formula	symmetry	system	experiment	theory	remark	result
Ca4PNBr2	P2/m	-	-	r2SCAN	-	lowest optical phonon at the zone centre (negative if imaginary) 65.55 cm⁻¹; mean electronic relative permittivity 4.913; long-wavelength refractive index (mean over directions) 2.216
intermetallic HfPt2Cu	No. 139	-	-	rSCAN	doubtful: it includes the strain energy of another functional's geometry	formation energy -0.9 eV per atom
MgSnAsSb	No. 160	-	-	SevenNet-l3i5 (machine-learned potential)	-	lowest optical phonon at the zone centre (negative if imaginary) 41.61 cm⁻¹
ScAg3As2O8	No. 12	-	-	PBEsol	-	bulk modulus 101 GPa
MgCd5S2Te4	No. 156	-	-	optB88-vdW	doubtful: the cell isn't fully relaxed	volume 33 Å³ per atom
potassium rhodium fluoride KRhF6	No. 148	P = 5 GPa	-	r2SCAN	-	magnetic moment 0.2 μB per atom
AgLiIn2Se4	I-4	-	-	PET-OMat-S (machine-learned potential)	-	formation energy -0.7 eV per atom
Au3In	Pmmn	-	volume 17.98 Å³/atom (diffraction)	HSE12s	-	volume 18 Å³ per atom
cesium lithium manganese telluride CsLiMnTe2	No. 119	biaxial ε_∥ = +1.6%, (001) plane	-	evGW0@r²SCAN	not the ground state	calculated band gap 2.9 eV
sodium indium iodide NaIn2I3	No. 71	biaxial ε_∥ = -4.5%, (010) plane	-	MACE-MPA-0 (machine-learned potential)	-	volume 38 Å³ per atom
HfSi2GeO8	Immm	-	-	PBEsol	-	transverse speed of sound in a polycrystal 4.612 km/s; elastic Debye temperature 723.3 K
stannite-type Cu2CdGeTe4	-	-	-	HSE06	-	calculated smallest direct gap 0.696 eV